Computed values

Q: What does GGA-PBEsol give for In2AlP2As (Imm2) (-3% uniaxial strain along [010], other dimensions held) (remark: doubtful)?
A: The mean electronic relative permittivity is 10.61 and the long-wavelength refractive index (mean over directions) is 3.257.

Q: What does GGA-PBEsol give for rutile hafnium oxide (P4_2/mnm)?
A: The mean electronic relative permittivity is 4.723, the long-wavelength refractive index (mean over directions) is 2.173 and the birefringence (extraordinary less ordinary index) is 0.134.
In experiments on HfO2 (phase not stated), the electronic permittivity is 4 (refractive index squared) and the refractive index is 2.08 (at 600 nm, 298 K).

Q: What does GGA-PBE give for BN (F-43m)?
A: The mean electronic relative permittivity is 4.606, the long-wavelength refractive index (mean over directions) is 2.146 and the birefringence (extraordinary less ordinary index) is 0.000.
When BN (F-43m) is measured, the electronic permittivity is 4.5 and the refractive index is 2.117 (cubic (zincblende), at 589 nm, 300 K). When BN (hexagonal layered (hBN), P63/mmc) is measured, the size of the birefringence is 0.9 (single crystal, at 250 nm, optically negative, imaging spectroscopic ellipsometry).

Task: estimate the GGA-PBEsol result for Mg4HfN4 (P-43m).
Answer: mean electronic relative permittivity 5.665, long-wavelength refractive index (mean over directions) 2.380 and birefringence (extraordinary less ordinary index) 0.000

Task: estimate the GGA-PBEsol result for Al4PAs2Sb (Pmm2) (+1.6% uniaxial strain along [100]) (remark: doubtful).
Answer: mean electronic relative permittivity 10.17

Q: What does DFT-LDA give for wurtzite aluminum antimonide (+0.75% biaxial strain in the (0001) plane) (remark: doubtful)?
A: The mean electronic relative permittivity is 11.69.
Experimentally, unstrained AlSb (zincblende, F-43m) has an electronic permittivity of 10.24 (from refractive index).

Task: estimate the GGA-PBE result for InAl2P2As (P3m1) (+3.38% shear strain between [1-100] and [11-20]) (remark: doubtful).
Answer: mean electronic relative permittivity 9.877 and long-wavelength refractive index (mean over directions) 3.143

Task: estimate the GGA-PBEsol result for MgScGaSnN4 (Pm) (+1.2% biaxial strain in the (100) plane) (remark: doubtful).
Answer: mean electronic relative permittivity 6.456

Task: estimate the DFT-LDA result for Au3TaS2Te2 (Cmm2) (remark: doubtful).
Answer: mean electronic relative permittivity 9.548 and long-wavelength refractive index (mean over directions) 3.090

Task: estimate the PBE+D4 result for wurtzite aluminum phosphide (P6_3mc) (+2% uniaxial strain along [1-100]).
Answer: mean electronic relative permittivity 8.225
In the lab, unstrained AlP (sphalerite, F-43m) shows an electronic permittivity of 7.5 (derived from refractive index measurements).

Q: What does GGA-PBE give for Cu2InAlO4 (P-3m1) (remark: doubtful)?
A: The mean electronic relative permittivity is 5.425.

Q: What does GGA-PBE give for gallium arsenide (on the lattice of GaP) (remark: doubtful)?
A: The mean electronic relative permittivity is 12.21 and the long-wavelength refractive index (mean over directions) is 3.494.
Experimentally, unstrained GaAs (F-43m) has a refractive index of 3.37 (at 1600 nm). Experimentally, unstrained GaAs (cubic, F-43m) has an electronic permittivity of 10.86.

Task: estimate the GGA-PBEsol result for InAlN2 (I-42d) (+2.4% biaxial strain in the (001) plane) (remark: doubtful).
Answer: mean electronic relative permittivity 6.324 and long-wavelength refractive index (mean over directions) 2.515

Task: estimate the GGA-PBE result for Zr2As3PS12 (Pm) (+1.5% shear strain between [001] and [010]) (remark: doubtful).
Answer: mean electronic relative permittivity 7.034 and long-wavelength refractive index (mean over directions) 2.652

Q: What does GGA-PBEsol give for MgHgS2 (P-4m2) (-2.4% biaxial strain in the (001) plane) (remark: doubtful)?
A: The mean electronic relative permittivity is 6.414 and the long-wavelength refractive index (mean over directions) is 2.533.

Task: estimate the GGA-PBEsol result for GeSiO4 (Cmmm) (+1.5% uniaxial strain along [100]).
Answer: mean electronic relative permittivity 4.029